WC run on AsHLi2Sr (No. 63) finished: mean atomic volume = 17.0 A^3/atom
HSE06 run on Al3As5B2 (No. 160), (11-20) surface, film thickness 3.7 Å finished: electron affinity (EA) = 4.06 eV
GGA-PBEsol run on Nb2CSSe, neutral S vacancy in a sheet, 35-atom cell, from the pure elements finished: formation energy E_f = 2.24 eV
r²SCAN run on B2BiHf3 (No. 194), neutral V_Hf (6-fold site), pure-element reservoirs, 36-atom supercell finished: formation energy E_f = 8.41 eV
PBEsol+DMFT run on MnAuO3 (P-1) (remark: not the ground state) finished: max. long-lived d moment (PM state) = 3.873 μB, largest equal-time local magnetic moment of any d shell = 3.956 μB
PET-OMat-S (machine-learned potential) run on AuCa4Ir4Ru3 (No. 10) finished: bulk modulus B_0 = 137 GPa
GGA-PBEsol run on ordered KI0.25Cl0.75 (No. 221) finished: hole effective mass (harmonic mean over directions) = 1.210 m0, G_VRH = 8.58 GPa, modulus of elasticity (Hill average) = 21.90 GPa, max. Γ phonon freq. (computed cell) = 179.7 cm⁻¹, enthalpy of mixing ΔH_mix from the Fm-3m end members KCl and KI = 45.09 meV/atom, Poisson's ratio (Voigt–Reuss–Hill average) = 0.277
GGA-PBEsol run on Al9Pd13 (No. 164), Sn_Al (site 1 of 3), 1 of 18 replaced finished: N(E) within ~0.4 eV of E_F = 0.310 states/eV per atom
GGA-PBEsol run on Eu (No. 194), (10-10) surface, film thickness 9.9 Å finished: nearest-neighbor distance averaged over all atoms = 3.719 Å, film thickness (nucleus to nucleus) = 7.775 Å, closest atom–atom distance = 3.683 Å
PET-OMat-S (machine-learned potential) run on N3Y2Zr (No. 164) finished: G_VRH = 132.5 GPa, modulus of elasticity (Hill average) = 319.4 GPa, single-crystal elastic constant C11 = 352.8 GPa, single-crystal elastic constant C12 = 91.34 GPa, single-crystal elastic constant C13 = 95.38 GPa, single-crystal elastic constant C33 = 356.2 GPa
HSE12s run on Mo5Ta2 (No. 166), (10-11) surface, film thickness 11.4 Å finished: calculated VBM–CBM gap = 0.00 eV
GGA-PBEsol run on Ag7InSn2 (No. 12) finished: bulk modulus B_0 = 94 GPa
GGA-PBEsol run on MgWPd6 (P4/mmm), neutral Pd-on-W antisite, 32-atom cell finished: N(E) within ~0.4 eV of E_F = 0.664 states/eV per atom
r2SCAN+D3(BJ) run on TiCuAl2 (R-3m) finished: N(E) within ~0.2 eV of E_F = 0.740 states/eV per atom
GGA-PBEsol run on MoTaVW (No. 65) finished: mean atomic volume = 15.3 A^3/atom
HSE06 run on Co2PdSc3 (No. 123) finished: N(E) within ~0.4 eV of E_F = 0.328 states/eV per atom, spin polarization near E_F = 39.80 %, highest spin magnetic moment among all atomic sites = 1.515 μB
vdW-DF3-opt2 run on TiPd2, (001) film, about 9 Å thick, with Au for the outermost Pd finished: calculated VBM–CBM gap = 0.00 eV
AM05 run on NbV5 (No. 164), (10-10) surface, film thickness 11.1 Å finished: N(E) within ~0.2 eV of E_F = 1.599 states/eV per atom
HSE12s run on Ba3Ge4Pd2 (No. 12), (110) surface, film thickness 15.9 Å finished: N(E) within ~0.2 eV of E_F = 0.466 states/eV per atom
r²SCAN run on Fe3Ga2, (10-11)-oriented slab, around 8 Å in thickness (remark: doubtful) finished: E_vac − E_F = 4.53 eV
HISS run on BaVO3Cl (Pnma), N substituting for O (2-fold site), 1 in 24 (remark: doubtful: the cell isn't fully relaxed) finished: calculated widest band gap in the vicinity of the Fermi level = 2.737 eV, calculated gap between the highest occupied and lowest unoccupied levels = 2.737 eV, net spin magnetization integrated over the cell = 1 μB, highest spin magnetic moment among all atomic sites = 0.640 μB
GGA-PBEsol run on GeI3Tl (No. 62), (010) surface, film thickness 8.6 Å finished: VBM depth below vacuum = 5.61 eV
r²SCAN run on Fr2Ni3S4 (No. 69), (110) surface, film thickness 5.1 Å finished: net magnetization = 0.22 μB/atom
HSE06+D3 run on MgWO4 (C2/c) finished: mean atomic volume = 12.2 A^3/atom; vs experiment: MgWO4 (P2/c): volume = 10.98 Å³/atom (diffraction)
r²SCAN run on PdNiSb (F-43m), Ge substituting for Sb, 1 in 8 finished: N(E) within ~0.4 eV of E_F = 0.637 states/eV per atom
GGA-PBEsol run on AlPt3 (No. 140), Mo_Al, 1 of 8 replaced finished: ΔE_sub = 1.55 eV
r2SCAN+SOC run on BaSrMgPd (R3m), (11-20) surface, 4.6 Å film finished: N(E) within ~0.2 eV of E_F = 0.497 states/eV per atom
HSE06 run on orthorhombic CuLa2O4, F_O (6-fold site), 1 of 16 replaced finished: N(E) within ~0.4 eV of E_F = 0.085 states/eV per atom
TASK run on β-GaS (P63/mmc), Fe substituting for Ga, 1 in 16 finished: net spin magnetization integrated over the cell = 5 μB, highest spin magnetic moment among all atomic sites = 3.737 μB
r2SCAN+rVV10 run on F6FeY (No. 225), (110) surface, film thickness 8.7 Å finished: specific surface energy = 1.28 J m⁻²
r2SCAN+SOC run on CuLuSi (No. 194), La_Lu, 1 of 8 replaced (remark: doubtful: it includes the strain energy of another functional's geometry) finished: ΔE_sub = 0.41 eV
GGA-PBEsol run on AgCuF3 (Pnma), (001) surface, 5.5 Å film finished: calculated VBM–CBM gap = 0.00 eV